## D022 TaAl3 [I4/mmm]
vdW-DF results
atomic volume: 16.4 Å³/atom
observed: volume = 15.75 Å³/atom (293 K, diffraction)

## ordered Hf0.5Zr0.5N [No. 123]
WC results
remark: doubtful: it includes the strain energy of another functional's geometry
alloy formation enthalpy from the Fm-3m parent compounds ZrN and HfN: 0.505 meV atom⁻¹

## copper silver oxide (CuAg3O2) [No. 166]
PET-OMAD-S (machine-learned potential) results
alloy formation enthalpy from the Pn-3m parent compounds Cu2O and Ag2O: -21.69 meV atom⁻¹

## titanium tantalum carbide (TiTaC2) [No. 166]
LDA results
atomic volume: 10.2 Å³/atom

## bcc W
LDA results
atomic volume: 15.4 Å³/atom
observed: volume = 15.85 Å³/atom (diffraction)

## Ruddlesden-Popper Ba2SnO4 [I4/mmm]
PBEsol results
single-crystal elastic constant C33: 204.6 GPa
single-crystal elastic constant C44: 42.77 GPa
VRH Poisson's ratio: 0.287
polycrystalline longitudinal elastic wave velocity v_l: 5.225 km/s
isotropic aggregate V_S: 2.856 km/s
Debye temperature Θ_D from the average sound velocity: 374.6 K

## antifluorite Li2O
rigid-ion Morse (force field) results
atomic volume: 8.2 Å³/atom
observed: volume = 8.19 Å³/atom (diffraction)

## Zr-Ta-Al compound ZrTaAl2 [No. 123]
PBE results
frequency of the lowest Γ-point optical mode (negative values denote imaginary frequencies): 98.34 cm-1

## TaMoN2 [P-6m2], on the lattice of VMoN2
r2SCAN results
mean nearest-neighbour (NN) spacing: 2.111 Å
mean distance between the tantalum site and the 6 closest atoms: 2.130 Å

## Rh-Pt-Ni-Al compound RhPtNiAl3 [No. 99]
SevenNet-l3i5 (machine-learned potential) results
single-crystal elastic constant C44: 63.73 GPa
VRH Poisson's ratio: 0.423
polycrystalline longitudinal elastic wave velocity v_l: 4.992 km/s
isotropic aggregate V_S: 1.822 km/s
Debye temperature Θ_D from the average sound velocity: 258.4 K

## cadmium magnesium sulfide (Cd2MgS3) [No. 44]
PBEsol results
atomic volume: 24.0 Å³/atom

## Ta-W-Mo compound TaWMo2 [No. 225]
r2SCAN results
intrinsic resistivity at 300 K: 4.6 μΩ cm

## InGaN2 [P-4m2]
PBEsol on HSE06 bands+SOC results
μ_h,ab (300 K): 127.0 cm²/Vs
c-axis μ_p at room temperature: 105.4 cm²/Vs
μ_h (strain-plane average, 300 K): 116.2 cm²/Vs
hole mobility perpendicular to the strained plane at room temperature: 127.0 cm²/Vs

## zinc blende AlAs, ε_biax = -1.6% in the (110) plane
r2SCAN results
remark: doubtful: the result may have an error that comes from the set-up or the analysis
CBM effective mass: 0.32 m_0
observed: unstrained AlAs (zincblende, F-43m): electron mass = 0.35 m_e (X minimum)

## ZrNb2CN2 [No. 139]
r2SCAN+D3(BJ)+SOC results
average DOS within approximately ±0.2 eV of the Fermi level: 0.372 states/eV per atom

## ordered K0.75Na0.25F [No. 221]
PBE0@PBE results
calculated electronic band gap: 8.74 eV

## Li4HI3 [No. 221]
PBEsol results
isotropic aggregate V_S: 2.077 km/s
Debye temperature Θ_D from the average sound velocity: 239.8 K

## anti-La2O3-type Mg3Sb2, ε_biax = +1.5% in the (0001) plane
PBEsol results
calculated electronic band gap: 0.00 eV
observed: unstrained Mg3Sb2 (α, P-3m1): band gap = 0.82 eV (298 K)

## B2 CoAl [Pm-3m], at 15 GPa
r2SCAN results
dimensionless electron–phonon coupling λ_el-ph: 0.052
electron mean free path (EMFP) at room temperature: 99.24 nm

## BN [No. 187], initial structure: WC type
rev-vdW-DF2 results
heat of formation: 1.18 eV atom⁻¹
observed: BN (phase not stated): formation enthalpy = -254.4 kJ/mol (298 K)

## TiP-type ZrAs [P63/mmc], +1.2% biaxial strain in the (0001) plane
PBEsol results
strain perpendicular to the (0001) plane: -1.100 %

## ordered Sc0.5In0.5N [No. 123], under biaxial strain of -3% in the (001) plane, other dimensions fixed
PBEsol results
frequency of the lowest Γ-point optical mode (negative values denote imaginary frequencies): 161.0 cm-1

## scandium aluminum nitride (ScAl2N3) [No. 156], in the GaAl2N3 lattice
r2SCAN+SOC results
calculated E_g^dir: 3.581 eV

## wurtzite CdS
PBEsol results
lattice parameter a: 4.130 Å
c: 6.721 Å
crystallographic density D_x: 4.833 g/cm³
mean nearest-neighbour (NN) spacing: 2.525 Å
d_min(Cd–any atom): 2.525 Å
observed: a = 4.136, c = 6.713 Å (hexagonal), density = 4.87 g/cm³

## B2 TiRu [Pm-3m]
PBEsol results
remark: without LO-TO splitting
highest Γ-point phonon frequency: 230 cm-1

## potassium zinc phosphide (K4ZnP2) [No. 166]
HSE06@PBE results
calculated E_g^dir: 1.759 eV

## gold sulfide (Au2S) [No. 224], at 4 GPa
r2SCAN results
remark: doubtful
CBM effective mass: 0.19 m_0

## InAlP2 [R-3m]
PBEsol results
bulk resistivity × MFP, basal plane: 13.46 10⁻¹⁶ Ω m²
c-axis resistivity scaling figure of merit (ρ_0λ): 9.517 10⁻¹⁶ Ω m²

## RbO3Br [R3m], -0.5% biaxial strain in the (0001) plane
BLYP results
remark: doubtful: it relaxed to a cell whose proportions differ from the given one's by over 8%
strain energy per atom: 0.107 meV atom⁻¹
half-trace of the in-plane stress tensor (compression negative): -0.174 GPa

## AlB2-type ZrB2
PBEsol results
atomic volume: 10.1 Å³/atom
observed: volume = 10.18 Å³/atom (diffraction)

## L12 Pt3Sn, at 12 GPa
SCAN results
atomic volume: 15.1 Å³/atom
observed: Pt3Sn (Pm-3m) at ambient pressure: volume = 16.00 Å³/atom (diffraction)

## B2 AuZn, +0.5% uniaxial deformation along [111]
PBE+D3 results
bulk resistivity × MFP, basal plane: 8.327 10⁻¹⁶ Ω m²
c-axis resistivity scaling figure of merit (ρ_0λ): 8.076 10⁻¹⁶ Ω m²
strain energy per atom: 0.131 meV atom⁻¹
tension-positive uniaxial stress: 0.583 GPa